Compound	Space group	Case	Method	Remark	Result	experiment
SnCu2Se2S	Cmc21	-	r²SCAN	-	E_form -0.35 eV atom⁻¹	-
AlCo6Mn5(132) surface	Cmmm	-	r²SCAN	-	E_vac − E_F 4.45 eV	-
ZnNi3(213) surface	I4/mmm	-	r²SCAN	-	E_vac − E_F 4.58 eV	-
alpha-MnAs	P63/mmc	(10-11) surface	r²SCAN	-	E_vac − E_F 4.11 eV	-
Cr3BO6	Pnma	-	r²SCAN	the magnetic order is undecided	highest magnetic moment on any atom 2.31 Bohr magnetons; J_s 0.00 T; energy by which FM order is favored over the best competing order -36 meV per magnetic atom	-
MnN	F-43m	-	r2SCAN+DMFT at 600 K	-	relative contribution of one type of magnetic ion to the states at the poorer band edge (DMFT) 0.00 %	-
KSrCO3F	P-6m2	-	HSE06	-	calculated band gap E_g 5.91 eV	optical gap 6.36 eV (single crystal, UV transmission cut-off wavelength)
Ti3Y5N8	R-3m	-	r²SCAN	-	ρ 5.84 g/cm³; signed distance to the hull of all other phases (positive above) 144 meV atom⁻¹; crystal binding energy relative to isolated atoms 6.37 eV atom⁻¹; density of states at the Fermi energy 0.29 per eV per atom	-
Zn4CoNd	P-6m2	-	r²SCAN	-	modulus of elasticity in shear 46 GPa; modulus of elasticity 119 GPa	-
MoMg3N4	Pmn21	-	HSE06	-	calculated band gap E_g 4.26 eV	-
V2TiC3	Immm	-	r²SCAN	-	V/N 9.3 Å³/atom	-
PdSrSb	Pnma	-	r²SCAN	-	E_form -0.99 eV atom⁻¹	-
NaBeP	P63/mmc	-	HSE06	-	calculated band gap E_g 2.18 eV	-
WTi3N4	Pm-3m	-	r²SCAN	-	bulk elastic modulus 322 GPa	-
Cu13Li3	Amm2	-	r²SCAN	-	ρ 7.60 g/cm³; signed distance to the hull of all other phases (positive above) 17 meV atom⁻¹; crystal binding energy relative to isolated atoms 3.46 eV atom⁻¹; density of states at the Fermi energy 0.30 per eV per atom	-
K2AuP	Cmcm	-	r2SCAN+rVV10	-	bulk elastic modulus 28 GPa	-
Ca3NBr3	P21/m	-	r2SCAN+rVV10	-	net magnetic moment μ 0.00 Bohr magnetons per atom	-
LaPtSb	F-43m	-	HSE06	-	calculated band gap E_g 0.78 eV	-
MnNi18O20	I4/mmm	-	r2SCAN+U	-	E_form -1.28 eV atom⁻¹	-
Al2NiY	Cmcm	-	r2SCAN+DMFT at 600 K with a fixed double counting, paramagnetic	-	charge gap of the paramagnetic DMFT solution 0.0 eV; m*/m_band (DMFT) 1.00; γ_DMFT per f.u. 3.7 mJ/(mol K²); max. local √⟨m_z²⟩ (DMFT) 0.95 Bohr magnetons; maximum persistent local moment μ_loc (one Cartesian component, paramagnetic DMFT) 0.00 Bohr magnetons	-
Al3Ga2ZnTa2	P-4m2	-	r²SCAN	-	ρ 8.65 g/cm³; signed distance to the hull of all other phases (positive above) 19 meV atom⁻¹; crystal binding energy relative to isolated atoms 4.51 eV atom⁻¹; density of states at the Fermi energy 0.24 per eV per atom	-
Ni3MnGe2	P21/m	-	r²SCAN	-	modulus of elasticity in shear 38 GPa; modulus of elasticity 104 GPa	-
Ag2GeS3	Cmc21	-	a photovoltaic cell's simulation (drift-diffusion, with HSE06's gap and AMSET on r2SCAN's bands)	-	monochromatic cell efficiency η at 520 nm 41.6 %; PV cell fill factor under monochromatic laser light at 520 nm 85 %; short-circuit current density J_sc normalized to laser irradiance at 520 nm 400 mA/W; open-circuit voltage under 520 nm laser illumination 1.22 V	-
Ag3CoF6	P21/c	-	r2SCANh	-	energy gap at the r²SCANh level 1.84 eV; offset of the lowest direct bandgap above the fundamental bandgap with the r2SCANh hybrid functional 0.02 eV	-